Simulation summary

[rVV10] Sb2O3 (Fd-3m): lattice parameter along the a axis = 11.224 angstrom [experimental value: a = 11.16 Å (D6_1 (cubic), diffraction)]
[HSE06 with spin-orbit coupling] rock-salt BaSe (Fm-3m), on the r2SCAN+rVV10 structure: calculated VBM–CBM gap = 2.7 eV [experimental value: band gap 3.42 eV (NaCl type, single crystal, 2 K, indirect, X conduction band to Gamma valence band)]
[RPA] D022 TiAl3, at the r2SCAN geometry (remark: from hcp Ti): formation enthalpy = -0.4 eV per atom [experimental value: formation enthalpy -142.3 kJ/mol (γ)]
[QSGW with the vertex] rock-salt SnTe (Fm-3m), at the r2SCAN geometry: calculated minimum vertical gap between the valence and conduction bands = 0.36 eV [experimental value: band gap 0.18 eV (NaCl type, at L)]
[HSE06 hybrid DFT] Na2O (Fm-3m): calculated VBM–CBM gap = 3.4 eV
[DFT (PBEsol)] BaNd2CuO5 (P4/mbm) (remark: 4f moments left out): spin magnetic moment μS on the copper atom = 0.54 μB
[r2SCAN+D4] spinel HgCr2Se4: longitudinal sound speed cl = 4.11 km/s, transverse sound velocity = 2.02 km/s, Debye temperature = 238 K [experimental value: Debye temperature 540 K (spinel, high temperature range)]
[DFT (PBE)] HgSb4S8 (C2/c): calculated VBM–CBM gap = 1.1 eV [experimental value: band gap 1.68 eV]
[B3LYP] defect chalcopyrite HgGa2Se4: calculated minimum vertical gap between the valence and conduction bands = 1.92 eV [experimental value: smallest direct gap 1.95 eV (thiogallate, 300 K, optical)]
[r2SCANh] Ba3V2O8 (R-3m) (remark: the highest of several in any direction): νLO(Γ) = 953 1/cm
[HISS] orthorhombic SrPbO3, at the r2SCAN geometry: calculated VBM–CBM gap = 1.7 eV [experimental value: band gap 1.76 eV (optical)]
[G0W0@r2SCAN] Bi12GeO20 (I23), on the r2SCAN structure: calculated minimum vertical gap between the valence and conduction bands = 4.17 eV
[PET-OMat, harmonic, on a structure that the potential relaxed and DFT didn't] GdFeO3 perovskite (remark: without LO-TO splitting): highest phonon wavenumber at q = 0 (without LO–TO splitting) = 628 1/cm [experimental value: highest zone-centre phonon 640.5 cm⁻¹ (powder, 80 K, Raman)]
[r2SCAN+rVV10] monoclinic Li2ZrO3 (C2/c): cohesive energy (Ec) = 5.96 eV per atom
[vdW-DF-cx] FeBr2 (P-3m1) (remark: in its own antiferromagnetic order): magnetic moment per atom = 0.0 μ_B/atom [experimental value: saturation moment per atom 1.416 μB (in a saturating field, 4.2 K, magnetization above the metamagnetic transition at 3.15 T)]
[revPBE] B1 SmTe, explicit 4f valence electrons: spin magnetic moment μS on the samarium atom = 5.81 μB
[r2SCAN meta-GGA] gahnite (ZnAl2O4): clamped-ion dielectric permittivity ε(∞) = 3.22
[revTPSS] Ru2MnGe (Fm-3m): spin magnetic moment μS on the manganese atom = 3.00 μB [experimental value: ordered moment 3.8 μB (for Mn, neutron diffraction)]
[r2SCAN+D3] half-Heusler LuPtBi: lattice parameter along the a axis = 6.586 angstrom [experimental value: a = 6.58 Å (half-Heusler (MgAgAs type), single crystal, X-ray diffraction)]
[r2SCAN+D4] beta-Ga2O3: C33 = 360 GPa, C44 = 57.1 GPa, C66 = 99.6 GPa
[r2SCAN+D4] antifluorite Mg2Sn (Fm-3m): orientation-averaged shear modulus G = 37.2 GPa, isotropic modulus of elasticity E = 88.5 GPa, ν (polycrystalline) = 0.188, C11 = 90.3 GPa, C12 = 25.8 GPa, C13 = 25.8 GPa [experimental value: shear modulus 34.2 GPa (single crystal, isotropic average of measured single-crystal elastic constants), C11 82.4 GPa (300 K), C12 20.8 GPa (300 K)]
[BEEF-vdW] SrIn2O4 (Pnma): average volume per atom = 14 Å³ per atom [experimental value: volume 13.10 Å³/atom (diffraction)]
[DFT (PBEsol)] rock-salt LaS (Fm-3m): lattice parameter along the a axis = 5.805 angstrom [experimental value: a = 5.852 Å (fcc)]
[B3LYP] C49 ZrSi2: average volume per atom = 17 Å³ per atom [experimental value: volume 16.79 Å³/atom (diffraction)]